First-principles data

RbKBa3Sr3 (Pm) was studied in r²SCAN, where its volume equals 66 Å³ per atom. In experiments on GaP (F-43m), the volume is 20.24 Å³/atom (diffraction). Within LDA, zinc-blende gallium phosphide (F-43m) is found to have a volume of 20 Å³ per atom. Experiment gives CoSi2 (Fm-3m) a volume of 12.87 Å³/atom (diffraction). fluorite-type CoSi2 (Fm-3m) was studied in PBEsol, where its volume equals 12 Å³ per atom. Si5C7 (P1) was studied in SCAN, where its volume equals 9 Å³ per atom. La2AlGaO6 (C2/m) was studied in PBE+D3, where its volume equals 12 Å³ per atom. Within PET-OMat-S (machine-learned potential), VNbC2 (P-6m2) is found to have a volume of 10 Å³ per atom. Within PBE+D3(BJ), TiSSe (P3m1) is found to have a volume of 19 Å³ per atom. Within LDA, TiNbN2 (P4/mmm) is found to have a volume of 10 Å³ per atom. InSc2N3 (Amm2) was studied in PBEsol, where its volume equals 14 Å³ per atom. Within vdW-DF-C09, ZrMoTe8 (P422) is found to have a volume of 30 Å³ per atom. Within MACE-MPA-0 (machine-learned potential), Hf2NbTi2C5 (Imm2) is found to have a volume of 11 Å³ per atom. chromium niobate (I4_1md) was studied in PBE, where its volume equals 11 Å³ per atom. Within LDA, In5GaP6 (Pm) is found to have a volume of 24 Å³ per atom. Within PET-OMAD-S (machine-learned potential), TaWMo (Fmm2) is found to have a volume of 16 Å³ per atom. PdPtTe2 (R3m) was studied in PBEsol, where its volume equals 22 Å³ per atom. Within SevenNet-l3i5 (machine-learned potential), C14 Laves phase NbFe2 is found to have a volume of 13 Å³ per atom. Within LDA, Sn4S5Se3 (R3m) is found to have a volume of 24 Å³ per atom. Within PET-OMat-S (machine-learned potential), HfTi2VO8 (P2/m) is found to have a volume of 11 Å³ per atom. Experiment gives CuInSe2 (I-42d) a volume of 24.30 Å³/atom (293 K, diffraction). Within PBE, copper indium diselenide (Pmn2_1) is found to have a volume of 26 Å³ per atom. Within optB88-vdW, In2PAs (P3m1) is found to have a volume of 28 Å³ per atom. Within PBE, Ge2STe (Cm) is found to have a volume of 25 Å³ per atom. ScTaNb2Re2 (Imm2) was studied in PET-OMAD-S (machine-learned potential), where its volume equals 18 Å³ per atom. Within SevenNet-l3i5 (machine-learned potential), LiNbO3-type zinc metastannate is found to have a volume of 12 Å³ per atom. Cd3SSe2 (Cmc2_1) was studied in PBE, where its volume equals 29 Å³ per atom. GeSn3 (R3m) was studied in PBEsol, where its volume equals 32 Å³ per atom. BiSbSeTe2 (C2/m) was studied in PBE+D3(BJ), where its volume equals 31 Å³ per atom. In3GaSe4 (P3m1) was studied in MACE-MPA-0+D3(BJ) (machine-learned potential), where its volume equals 29 Å³ per atom. GeSiO4 (C222_1) was studied in SevenNet-l3i5 (machine-learned potential), where its volume equals 15 Å³ per atom. Measurements on Ag (Fm-3m) find a volume of 17.06 Å³/atom (diffraction). Within PBEsol, fcc silver is found to have a volume of 17 Å³ per atom. Within optB88-vdW, Cs3RbH4 (Pm-3m) is found to have a volume of 31 Å³ per atom. As measured, CdTe (F-43m) has a volume of 34.01 Å³/atom (diffraction). Within PBEsol, sphalerite-type cadmium telluride is found to have a volume of 34 Å³ per atom. In experiments on AlAs (F-43m), the volume is 22.67 Å³/atom (diffraction). Within r²SCAN, B1 aluminum arsenide is found to have a volume of 18 Å³ per atom.